r²SCAN predicts that monoclinic SrNiHfS$_3$ [P2$_1$/m] has a bulk modulus B$_0$ of 77 GPa.
r2SCAN+rVV10 gives rhombohedral Y$_8$Ge$_3$Te$_5$ [R-3m] an Y 4d electron count per atom (filled states) of 2.0, a Ge 4s electron count per atom (filled states) of 1.4, an occupied Ge 4s band center relative to the Fermi level of -8.36 eV, a Ge 4p electron count per atom (filled states) of 3.3, an occupied Ge 4p band center relative to the Fermi level of -1.92 eV and a Te 5s electron count per atom (filled states) of 1.6.
r²SCAN predicts that cubic HoRh$_2$ [Fd-3m] (remark: metallic, and in good metals electrons carry most of the heat) has a B/G of 2.55, a longitudinal speed of sound of 4.70 km/s, a speed of sound (transverse waves) of 2.39 km/s, a mean sound speed of 2.67 km/s, a Debye temp. of 308 K and a κ$_L$,min of 0.79 W m⁻¹ K⁻¹.
r²SCAN gives orthorhombic Sc$_3$RhPt$_2$ [Cmmm] an average Bader volume of Sc of 10.1 Å3, an average Bader volume of Rh of 23.2 Å3 and an average Bader volume of Pt of 25.3 Å3.
r²SCAN gives monoclinic Na$_2$PuO$_3$ [C2/c] a net magnetization of 0.67 μB per atom.
r²SCAN gives orthorhombic VNiPt [Pmmm] a net spin moment μ$_S$ from a spin-orbit calculation of 0.30 μB per formula unit.
r²SCAN gives triclinic DyMoO$_4$Br [P-1] a m$_h$* along a of 0.38 m_e.
r²SCAN predicts that triclinic Mg$_5$I$_2$O$_{12}$ [P1] has a V/N of 10.8 Å³/atom.
r²SCAN gives tetragonal VMnNi$_2$ [P4/mmm] a modulus of rigidity of 102 GPa, an elastic modulus (E) of 254 GPa, a Poisson coefficient of 0.25, a ρ$_{calc}$ of 7.93 g cm⁻³, a bulk modulus B of 168 GPa and a universal anisotropy of 1.4.
r2SCAN+U predicts that monoclinic Cs$_2$Co(SO$_4$)$_2$·6H$_2$O [P2$_1$/c] has an elastic modulus c$_{44}$ of 8.7 GPa, an elastic modulus c$_{55}$ of 13.8 GPa, an elastic modulus c$_{66}$ of 5.5 GPa, an elastic modulus c$_{15}$ of -5.7 GPa, an elastic modulus c$_{25}$ of 0.6 GPa and an elastic modulus c$_{35}$ of -3.3 GPa.
r2SCAN+rVV10 predicts that rhombohedral Sr$_2$IrAl [R3m] has an unscreened free-carrier plasma energy ħω_p of 3.39 eV, a lowest unscreened intraband plasma energy over electric-field directions of 2.86 eV, an energy of the lowest-lying plasmon of 6.00 eV, a solar energy absorption of an opaque layer of 45 %, a daylight transmittance of a 10 nm film of 36 % and a spectral width of the hyperbolic regime of 0.00 eV.
r²SCAN predicts that Ag3Bi3SnS8 [R-3m] has an occupied Sn 5s band centre relative to the VBM of -8.49 eV, a Sn 5p electron count per atom (filled states) of 2.0, a S 3p electron count per atom (filled states) of 4.7 and an occupied S 3p band centre relative to the VBM of -3.14 eV.
r2SCAN+rVV10 predicts that BaGa2Te2S2 [Cccm] has an elastic modulus c$_{44}$ of 7.9 GPa, an elastic modulus c$_{55}$ of 21.4 GPa and an elastic modulus c$_{66}$ of 16.3 GPa.
r²SCAN predicts that cubic Zr$_6$Pd$_{16}$Al$_7$ [Fm-3m] has a ratio of absorption cross-section to particle volume for a small sphere suspended in water at wavelengths of 400 to 700 nm of 17 μm²/μm³ and a ratio of absorption cross-section to particle volume for a small sphere suspended in water at wavelengths of 700 to 1350 nm of 5.1 μm²/μm³.
r²SCAN gives orthorhombic HfZr$_5$N$_3$ [Cmmm] an imaginary part of the interband dielectric function at 3 eV of 12 and an imaginary part of the interband dielectric function at 5 eV of 7.3.
r²SCAN predicts that Ca3U2PuN6 [C2/m] has a U magnetic moment of 1.27 μB and a Pu magnetic moment of 4.23 μB.
r²SCAN gives rhombohedral Sc$_4$RhPd$_2$Zn [R-3m] an imaginary part of the interband dielectric function at 0.5 eV of 84, an imaginary part of the interband dielectric function at 0.75 eV of 39, an imaginary part of the interband dielectric function at 1 eV of 22, an imaginary part of the interband dielectric function at 1.25 eV of 13, an imaginary part of the interband dielectric function at 1.5 eV of 9.5 and an imaginary part of the interband dielectric function at 2 eV of 7.3.
r²SCAN gives rhombohedral Ag$_4$Sb$_3$S$_8$ [R-3m] a real permittivity ε′ at 633 nm of 9.6 and an imaginary part of the relative permittivity at 633 nm of 3.9.
r2SCAN+U gives CsNiFeF6 [Imma] a computed E$_{gap}$ of 2.40 eV.
r²SCAN predicts that orthorhombic BaMgPtZn$_2$ [Imm2] has an average Bader volume of Ba of 26.1 Å3, an average Bader volume of Mg of 8.0 Å3, an average Bader volume of Pt of 32.5 Å3 and an average Bader volume of Zn of 23.0 Å3.
r2SCAN + SOC gives monoclinic AgIn$_5$Se$_8$ [C2] a r2SCAN gap with SOC of 0.57 eV. Experimentally, AgIn5Se8 (P-42m) has a band gap of 1.1 eV (polycrystal, UV-vis absorption edge).
r²SCAN predicts that monoclinic YPd$_3$Sb$_2$ [C2/m] has a shortest Pd–Sb bond length of 2.57 Å, a shortest Y–Pd bond length of 3.11 Å and a shortest Y–Sb bond length of 3.22 Å.
r²SCAN predicts that cubic LiZn$_{13}$ [Fm-3c] has a Zn 3d contribution to N(E$_F$) in states per eV per Zn atom of 0.002.
r2SCAN+rVV10 gives MnZrSe4 [P2/m] a mean Bader effective charge Q$_B$ of Mn of 1.15 e, a mean Bader effective charge Q$_B$ of Zr of 2.02 e and a mean Bader effective charge Q$_B$ of Se of -0.79 e.
r²SCAN predicts that Ti2Mn2RuIrSi2 [P-4m2] has an imaginary part of the interband dielectric function at 0.5 eV of 11, an imaginary part of the interband dielectric function at 0.75 eV of 5.7, an imaginary part of the interband dielectric function at 1 eV of 0.68, an imaginary part of the interband dielectric function at 1.25 eV of 4.4, an imaginary part of the interband dielectric function at 1.5 eV of 7.7 and an imaginary part of the interband dielectric function at 2 eV of 23.
r2SCAN+U predicts that monoclinic Fe$_3$O(TeO$_3$)$_3$Cl [P2$_1$/c] has a V/N of 14.5 Å³/atom.
r2SCAN+rVV10 gives monoclinic ordered La$_2$Br$_{2.5}$Cl$_{0.5}$ [C2/m] an unscreened free-carrier plasma energy ħω_p of 2.02 eV, a lowest unscreened intraband plasma energy over electric-field directions of 1.48 eV, an energy of the lowest-lying plasmon of 12.97 eV, a Q$_{LSP}$ (−ε′/ε″) at 633 nm of 0.16, a solar energy absorption of an opaque layer of 56 % and a daylight transmittance of a 10 nm film of 60 %.
r²SCAN gives La2NiRh4P3 [P-4m2] a Drude plasma frequency of 2.52 eV, a root-mean-square Fermi velocity of 2.53 ×10⁵ m/s, a product of electrical resistivity ρ and carrier mean free path λ of 22.4 ×10⁻¹⁶ Ω m², a smallest principal plasma frequency of 1.82 eV, a max. plasma freq. of 2.81 eV and an electrical resistivity times electron mean free path (ρ·λ) for transport along the best axis of 18.7 ×10⁻¹⁶ Ω m².
r²SCAN gives 121Sb Mössbauer spectroscopy of triclinic BaSrBiSbO$_6$ [P-1] an average isomer shift relative to InSb of 7.51 mm/s.
r²SCAN predicts that monoclinic Hf$_2$Cr$_2$C$_3$ [C2/m] has an elastic modulus c$_{46}$ of -21.5 GPa.
r2SCAN+rVV10 predicts that triclinic KI$_4$Br [P-1] has a V/N of 42.3 Å³/atom.
r²SCAN gives orthorhombic ordered Hf$_{0.5}$Zr$_{0.5}$Si [Pmc2$_1$] an enthalpy of formation of -0.92 eV atom⁻¹.